Y2Sc3Al2InN8 in Pmm2, [100], [010] shear strain component = +5.4%
functional: GGA-PBEsol
electron band mass: 0.32 m0

Ga4TeSeS2, sheet
functional: GGA-PBEsol
remark: doubtful
ionization potential (IP): 5.56 eV

MgSiO3 in R3c, +3% uniaxial strain along [0001], other dimensions held
functional: GGA-PBE
remark: without LO-TO splitting
highest phonon wavenumber at q = 0 (without LO–TO splitting): 779 cm-1
lab value: unstrained MgSiO3 (R-3): highest zone-centre phonon = 802 cm⁻¹ (powder, 293 K, Raman spectroscopy)

maricite-type NaMnPO4, ε_biax = -1.5% in the (100) plane
functional: r2SCAN+rVV10
remark: not the ground state
largest local spin magnetic moment μ_spin: 4.202 μB

Mn7Zn5B3 in Pmma
functional: GGA-PBE
ΔHf: -0.07 eV/atom

PbSiN2 in P3m1
functional: LDA
remark: doubtful
electron band mass: 0.59 m0

Zn2SnGeO6 in C2/m, -2% uniaxial strain along [001]
functional: r²SCAN
average volume per atom: 11.3 Å³/atom

SrMgO2 in R-3m
functional: rigid-ion Morse (force field)
elastic modulus C44: 67.02 GPa
Poisson's ratio (Hill): 0.315
longitudinal wave velocity of the polycrystalline aggregate: 6.005 km/s
shear sound speed (polycrystalline): 3.122 km/s
Debye temperature ΘD from the average sound velocity: 442.9 K

PbSnO3 in Pm-3m, at 20 GPa
functional: r²SCAN
bulk modulus B: 259 GPa

CuF in I4/mmm
functional: vdW-DF
electronic density of states near the Fermi level (within about 0.2 eV): 0.565 states/eV per atom
mean Fermi speed: 1.711 10⁵ m/s
largest local spin magnetic moment μ_spin: 0.000 μB

MgSnO2 in P-6m2, lattice parameters set to MgZnO2 values
functional: GGA-PBE
electronic density of states near the Fermi level (within about 0.2 eV): 0.154 states/eV per atom
mean Fermi speed: 4.286 10⁵ m/s

Zr10AlGaSb6 in P-31m
functional: GGA-PBEsol
ΔHf: -0.82 eV/atom

Fe6Co6PtNi in P4mm, at 4 GPa
functional: GGA-PBE
average volume per atom: 11.6 Å³/atom

ordered Mo0.25W0.75S2 in Imm2, ε_biax = -3% in the (010) plane
functional: GFN1-xTB (tight binding)
directional harmonic mean hole mass ⟨1/mh*⟩⁻¹: 0.981 m0
E_strain: 23.05 meV per atom
average in-plane stress (σxx + σyy)/2 (tensile > 0): -7.577 GPa

Sn2Ge3SSe4 in Cm
functional: LDA
remark: doubtful: the gap is so narrow that the bands may be crossed or inverted
calculated VBM–CBM gap: 0.10 eV

ReGe2 in I4/mmm
functional: PET-MAD-S 1.6 (machine-learned potential)
shear modulus (VRH average): 48.32 GPa
modulus of elasticity (Hill average): 130.2 GPa
relative total energy (C2/m phase taken as zero): 259.0 meV per atom
Poisson's ratio (Hill): 0.347
longitudinal wave velocity of the polycrystalline aggregate: 4.087 km/s
shear sound speed (polycrystalline): 1.976 km/s

ZrSn3S3Se5 in P3m1
functional: rev-vdW-DF2
directional harmonic mean hole mass ⟨1/mh*⟩⁻¹: 0.685 m0

Fe3CoNi8 in P2/m
functional: LDA
a-axis lattice constant: 4.880 Å
unit cell dimension b: 3.433 Å
c-axis lattice parameter: 7.693 Å
mass density: 9.423 g/cm^3
average nearest-neighbor distance ⟨dNN⟩: 2.424 Å
angle β between the conventional lattice vectors a and c: 107.9 degrees

ordered In0.5Ga0.5N in Pmc21, [001] axis strained uniaxially by -1.5%
functional: GGA-PBE
average volume per atom: 13.6 Å³/atom

GaTe, sheet
functional: GGA-PBEsol
ionization potential (IP): 5.35 eV

norsethite BaMgC2O6 in R-3m, (10-10) biaxial strain, ε∥ = +2.25%, ε⊥ = 0
functional: GGA-PBE
remark: without LO-TO splitting
highest phonon wavenumber at q = 0 (without LO–TO splitting): 1402 cm-1

Zr2WTiSi4 in Pm, [100] axis strained uniaxially by -2.4%
functional: RPBE
electronic density of states near the Fermi level (within about 0.2 eV): 0.563 states/eV per atom

Hf5ZrN6 in P-62m, [0001] axis strained uniaxially by +1.5%
functional: GGA-PBE
electronic density of states near the Fermi level (within about 0.4 eV): 0.283 states/eV per atom
E_strain: 3.962 meV per atom
uniaxial tensile stress (negative in compression): 7.040 GPa

wurtzite InP in P63mc
functional: PBE+D3(BJ)
directional harmonic mean hole mass ⟨1/mh*⟩⁻¹: 0.155 m0
lab value: InP (P63mc): hole mass = 0.81 m_e (nanostructure, along c, magneto-photoluminescence up to 29 T)

HfZr2GeO8 in P-4m2, at 10 GPa
functional: GGA-PBE
directional harmonic mean hole mass ⟨1/mh*⟩⁻¹: 1.321 m0

ordered Hf0.5Zr0.5N in P-6m2, ε_biax = +1.6% in the (0001) plane
functional: LDA
remark: doubtful
mean Fermi speed: 4.756 10⁵ m/s

YGaN2 in P3m1
functional: GGA-PBE
remark: doubtful
static relative permittivity: 15.1

ordered CoAs0.5Sb0.5 in Cm
functional: PET-OMat-S (machine-learned potential)
average volume per atom: 15.4 Å³/atom

NbSSe, sheet, +3% uniaxial strain in its plane, at right angles to a shortest lattice vector
functional: GGA-PBE
remark: doubtful
WF: 5.76 eV

MgSnS2, sheet, uniaxial strain εxx = +4%, x ∥ shortest lattice vector
functional: r²SCAN
remark: doubtful
directional harmonic mean hole mass ⟨1/mh*⟩⁻¹: 1.389 m0

GeSi2N4 in Cc, ε_biax = -2% in the (001) plane
functional: GGA-PBEsol
remark: doubtful
directional harmonic mean hole mass ⟨1/mh*⟩⁻¹: 1.259 m0

NbWS2Se2, sheet, biaxially strained in plane by +1.5%
functional: GGA-PBE
electronic density of states near the Fermi level (within about 0.2 eV): 0.487 states/eV per atom